First-principles data

We ran PBE+D3 on LiAuCl2 (R-3m) (on the lattice of LiAgCl2) and found that its electron effective mass is 0.35 m0. When Ti4InAlC2 (P-6m2) is calculated with LDA, the electronic DOS in a window of about ±0.2 eV centered on the Fermi energy is 0.325 states/eV per atom. When Fe2PtNi5 (Pmmm) (-3.6% biaxial strain in the (100) plane, other dimensions held) is calculated with PET-OMat-S (machine-learned potential), the strain energy E_s is 32.35 meV per atom and the avg. in-plane stress (+ = tension) is -15.08 GPa. We ran SCAN on CHfSiO6 (P1) (+2% (100) biaxial strain) and found that its calculated electronic band gap is 5.14 eV. We ran PBE on EuRu2GaAs (I4mm) (-0.75% biaxial strain in the (001) plane) and found that its strain perpendicular to the (001) plane is 0.834 %. We ran PBEsol on ScInAl2O6 (R3) (+2% biaxial strain in the (10-10) plane) and found that its volume is 10.3 Å^3/atom. When barium hydride chloride (P4/nmm) is calculated with HSE06@PBE, the calculated smallest direct gap is 4.583 eV. We ran PBE+D3(BJ) on W2V2S3Se5 (P3m1) (lattice fixed to that of W2Mo2S3Se5) and found that its electronic DOS in a window of about ±0.4 eV centered on the Fermi energy is 0.291 states/eV per atom, its degree of spin polarisation around E_F is -19.98 % and its maximum local spin moment is 0.780 μ_B. When ordered Ga0.5Al0.5As (Cm) (-0.75% strain applied along the [100] axis) is calculated with PBEsol, the strain energy E_s is 0.509 meV per atom and the σ_uniaxial (tensile > 0) is -0.933 GPa. When HfTiO4 (I-4m2) (+2.25% shear strain between [110] and [001]) is calculated with HSEsol (remark: doubtful: the cells may differ in a second way, such as a distortion that only some of them made, so their differences needn't come from the stated change), the calculated smallest direct gap is 4.325 eV. We ran PBEsol on TaNbIn2Se4 (P-6m2) and found that its electronic DOS in a window of about ±0.4 eV centered on the Fermi energy is 0.384 states/eV per atom. We ran HSE06@PBE on an atomically thin sheet of HfSSe (strained +2.4% along both in-plane axes) and found that its ionization potential (IP) is 6.52 eV. Measurements on Ga0.5Al1.5O3 (alloy, R-3c) find a band gap of 7.88 eV (film, XPS energy-loss onset). When ordered Ga0.5Al1.5O3 (R3) (-3% axial strain along [0001] at fixed cross-section) is calculated with PBE0@PBE, the calculated electronic band gap is 7.19 eV. When Fe5Co4Pd (P4/mmm) is calculated with PBEsol, the net spin moment is 2.10 μ_B/atom. We ran PBE0@PBE on Ge2SiN4 (P2_1/m) (+1% strain applied along the [001] axis) and found that its calculated electronic band gap is 4.80 eV. When GeBi2Sb2Te7 (P-3m1) (+2% (0001) biaxial strain) is calculated with HSE06@PBE (remark: doubtful: the step to a band edge, which was taken from another method's bands, may not hold here), the calculated electronic band gap is 0.36 eV. When a sheet of ZrS2 (on the lattice of SnS2) is calculated with HSE06, the EA is 4.99 eV. When Sr2HfPbO6 (Fm-3m) is calculated with MACE-MPA-0+D3(BJ) (machine-learned potential), the formation energy from the elements is -2.74 eV/atom. When GeSi2 (C2/m) (+2.4% strain applied along the [100] axis) is calculated with PBEsol, the cell parameter a is 13.23 Å, the lattice parameter b is 3.897 Å, the lattice constant c is 5.501 Å, the ρ_calc is 3.346 g/cm3, the mean nearest-neighbor separation is 2.378 Å and the smallest first-neighbour distance of silicon is 2.360 Å. When AlB2-type vanadium diboride (P6/mmm) is calculated with PBE, the lowest ω_opt(Γ) (< 0 if imaginary) is 471.1 cm-1. When LiRh (P-6m2) is calculated with PBE, the electronic DOS in a window of about ±0.2 eV centered on the Fermi energy is 0.886 states/eV per atom, the direction-averaged Drude plasma frequency is 6.991 eV, the basal-plane Drude plasma energy ħω_p is 8.547 eV, the (ρλ)_avg over directions is 7.382 10⁻¹⁶ Ω m², the basal-plane ρλ is 4.942 10⁻¹⁶ Ω m² and the ρλ figure of merit for c-axis transport is 581.9 10⁻¹⁶ Ω m². We ran PBE on CdZnSSe (R3m) and found that its volume is 24.8 Å^3/atom. When W3MoTe8 (P-6m2) (+1.2% uniaxial strain along [11-20]) is calculated with HSE06@PBE, the calculated electronic band gap is 1.11 eV. When Na3TlCoO3 (Cc) is calculated with PBE+U, the maximum local spin moment is 2.580 μ_B. When Ta3Si3C5 (Cm) is calculated with PET-OMat-S (machine-learned potential) (remark: without LO-TO splitting), the maximum zone-center phonon frequency (no LO-TO splitting) is 857 cm-1. When beta-NaS (P63/mmc) (+1% uniaxial strain along [0001]) is calculated with GW (G0W0 from PBE), the calculated electronic band gap is 2.83 eV. We ran MACE-MPA-0 (machine-learned potential) on Hg3Zn3S5Se (P3m1) and found that its volume is 24.0 Å^3/atom. When Ge2Si3 (C2/m) (-1.2% biaxial strain in the (001) plane) is calculated with PBEsol, the cell parameter a is 20.09 Å, the lattice parameter b is 3.867 Å, the lattice constant c is 5.574 Å, the ρ_calc is 3.657 g/cm3, the mean nearest-neighbor separation is 2.363 Å and the smallest first-neighbour distance of silicon is 2.340 Å. When ordered Hf0.5Zr0.5O2 (Pc) is calculated with PET-OMat-S (machine-learned potential), the volume is 11.8 Å^3/atom. When Ag6AlSn (Pmm2) is calculated with PBE, the ρ_calc is 8.994 g/cm3, the mean nearest-neighbor separation is 2.902 Å, the cell parameter a is 4.745 Å, the lattice parameter b is 6.025 Å, the lattice constant c is 5.121 Å and the mean bond length between the Sn site and its 12 nearest neighbours is 2.985 Å. When Ba3Ru2SnO9 (Cmmm) is calculated with r2SCAN (remark: doubtful: it includes the strain energy of another functional's geometry), the formation energy from the elements is -2.14 eV/atom. We ran r2SCAN on cubic perovskite PbMoO3 (Pm-3m) and found that its electronic DOS in a window of about ±0.4 eV centered on the Fermi energy is 0.424 states/eV per atom.